## Pt4GeSi3 (Pm), -1% uniaxial strain along [100]
DFT (PBEsol) results
average DOS within approximately ±0.2 eV of the Fermi level: 0.235 states/eV per atom
energy relative to the unstrained structure: 0.948 meV atom⁻¹
axial stress under uniaxial loading (tensile positive): -1.907 GPa

## PbGeSSe (P4/mmm, #123)
SevenNet-l3i5 (machine-learned potential) results
remark: without LO-TO splitting
maximum zone-center phonon frequency (no LO-TO splitting): 157 cm-1

## Ti2PtPdSi4 (Pm, #6), ε_biax = -2.4% in the (100) plane
rVV10 results
atomic volume: 16 Å³/atom

## manganese sulfide (R-3m, #166)
MACE-MPA-0 (machine-learned potential) results
atomic volume: 17 Å³/atom
observed: MnS (F-43m): volume 21.95 Å³/atom (diffraction)